DFT results

As measured, unstrained GeO2 (P42/mnm) has a static permittivity of 14.5 (single crystal, in the basal plane, infrared reflectance).
Q: What does r²SCAN+D3(BJ)-ATM give for α-PbO2-type GeO2 (Pbcn) (under +4.5% shear between [010] and [100])?
A: The static dielectric constant ε0 is 13.3.

Q: What does WC give for tetragonal In5As4Sb (I-4m2)?
A: The ΔEf is -0.16 eV atom⁻¹.

Q: What does r2SCAN meta-GGA give for NiAu3 (I4/mmm)?
A: The ΔEf is 0.10 eV atom⁻¹.

In the lab, HfSrO3 (Pnma) shows a band gap of 6.1 eV (film, spectroscopic ellipsometry).
Q: What does DFT (PBEsol) give for tetragonal perovskite HfSrO3 (under biaxial strain of +0.75% in the (110) plane)?
A: The calculated Eg (direct) is 4.012 eV.

Q: What does LAK give for InB4NAs4 (R3m) (remark: doubtful: it includes the strain energy of another functional's geometry)?
A: The ΔEf is -0.12 eV atom⁻¹.

Task: estimate the r2SCAN meta-GGA result for trigonal SrBa2S3 (P-3m1).
Answer: orientationally averaged effective hole mass (harmonic average) 0.608 m0, polycrystalline shear modulus in the Voigt-Reuss-Hill approximation 28.26 GPa, modulus of elasticity (Hill average) 70.60 GPa, elastic stiffness c11 81.51 GPa and elastic stiffness c12 25.51 GPa

Q: What does SevenNet-l3i5 (machine-learned potential) give for tetragonal Sn4AuNi (P4/mmm)?
A: The mean atomic volume is 23.7 Å³/atom.

Q: What does DFT (PBEsol) give for trigonal SnSr2Se3 (P-3m1)?
A: The calculated Eg (direct) is 1.237 eV.

Task: estimate the HSE06 hybrid DFT result for orthorhombic SnSi2C3 (Imm2) (remark: doubtful: it includes the strain energy of another functional's geometry).
Answer: SiC–SnC mixing energy (F-43m endmembers as reference) 56.82 meV per atom

Q: What does DFT-LDA give for trigonal RhLiAgNaH6 (P3m1)?
A: The static dielectric constant ε0 is 8.1.

Task: estimate the DFT (PBEsol) result for tetragonal Pd7V (I4/mmm) (uniaxial [110] strain of +1%).
Answer: mean atomic volume 14.3 Å³/atom

Q: What does DFT (PBEsol) give for cubic ZnMg3O4 (Pm-3m) (under biaxial strain of +2% in the (001) plane) (remark: without LO-TO splitting)?
A: The maximum zone-center phonon frequency (no LO-TO splitting) is 536 cm^-1.